DFT results

Formula  Symmetry  Case  Method  Result  experiment
Sr₂MgAlIn₂  Cm  +2.25% uniaxial strain parallel to [010]  r²SCAN  volume 29.2 Å³ per atom  -
ZrCoAl₅  P4/mmm  -  r²SCAN-L  volume 15.8 Å³ per atom  -
IrNi2GaB  P4/mmm  -  HSE  bulk modulus 216 GPa  -
SrAsH  P2₁/m  (010) plane strained biaxially by -1.6%  r²SCAN  lowest optical phonon at the zone centre (negative if imaginary) 65.15 cm⁻¹  -
GaAl₂N₃  Immm  at a pressure of 6 GPa  HSE  theoretical band gap 4.31 eV  GaAl2N3 (alloy, P63mc): band gap = 4.87 eV (film, optical transmittance and reflectance)
RbInO₂  R3̄m  -  TASK  mean electron mass 0.36 electron masses  -
ZnGaPO  Pca2₁  -  HSE  volume 15.8 Å³ per atom  -
PbB₂SeS₃  C2  -  DFT-LDA  volume 18.8 Å³ per atom  -